| Compound | Symmetry | System | Method | Remark | Result | experiment |
|---|---|---|---|---|---|---|
| rhombohedral KNaBeGeI₆ | R3, rhombohedral | - | PBEsol | - | calculated band gap 2.68 eV | - |
| orthorhombic MgCd₂Hg₂Se₅ | C222₁, orthorhombic | - | PET-MAD-S 1.6 (machine-learned potential) | - | bulk modulus 47 GPa | - |
| tetragonal Ca₂IrNi₃P₄ | P4̄m2, tetragonal | at 8 GPa | PBEsol+DMFT | - | largest lasting moment of a d shell in the paramagnet 0.136 μB; largest instantaneous moment of a d shell 0.991 μB; mass enhancement of the quasiparticles 1.151 | - |
| monoclinic fergusonite lutetium niobate | - | under uniaxial strain of +1% in the [010] direction | PBEsol | - | hole mass (harmonic mean over directions) 1.745 m_e; energy relative to the unstrained cell 0.734 meV/atom; uniaxial stress, positive in tension 1.988 GPa | - |
| triclinic Mg₄Cd₄Te₃SSe₄ | P1, triclinic | - | PET-OMat-S (machine-learned potential) | - | volume 24.6 Å³ per atom | - |
| orthorhombic PdSn₃ | Cmce, orthorhombic | (100) biaxial strain, ε = +3% | r2SCAN | - | lattice constant a 16.91 Å; lattice constant b 6.704 Å; lattice constant c 6.729 Å; density 8.053 g/cm³; mean distance to the nearest neighbour 2.858 Å; shortest distance from Pd to its first shell of neighbours 2.839 Å | PdSn3 (Cmce): a = 17.2, b = 6.47, c = 6.5 Å (diffraction, on the paper's own axes) |
| wurtzite magnesium telluride | - | [11̄00], [112̄0] shear strain component = +1.8% | HSE06 | - | calculated band gap 3.27 eV | unstrained MgTe (β, wurtzite, P63mc): band gap = 3.49 eV (direct) |
| tetragonal Ge₂SiN₄ | I4̄2d, tetragonal | under uniaxial strain of +1% in the [001] direction | HSE06 | - | onset of strong absorption (10 per μm) 5.967 eV; reflectance at 589 nm 12.85 %; refractive index at 589 nm 2.118; extinction coefficient at 589 nm 0.000; refractive index at 193 nm 2.649; extinction coefficient at 193 nm 0.253 | - |
| tetragonal VSiSe | P4/nmm, tetragonal | - | r2SCAN+rVV10 | - | formation energy -0.54 eV per atom | - |
| NaLi2AcSb2 | P-3m1 | - | r2SCAN | - | hole mass (harmonic mean over directions) 0.287 m_e | - |
| hexagonal Nb₂Mo₃N₅ | P6̄m2, hexagonal | - | SCAN | - | density of states within about 0.2 eV of the Fermi level 0.412 states/eV per atom | - |
| triclinic NaAgI₆ | P1̄, triclinic | (001) biaxial strain, ε = -0.75% | AM05 | doubtful: it relaxed to a cell whose proportions differ from the given one's by over 8% | hole mass (harmonic mean over directions) 0.229 m_e; energy relative to the unstrained cell 0.210 meV/atom; mean in-plane stress, positive in tension -0.113 GPa | - |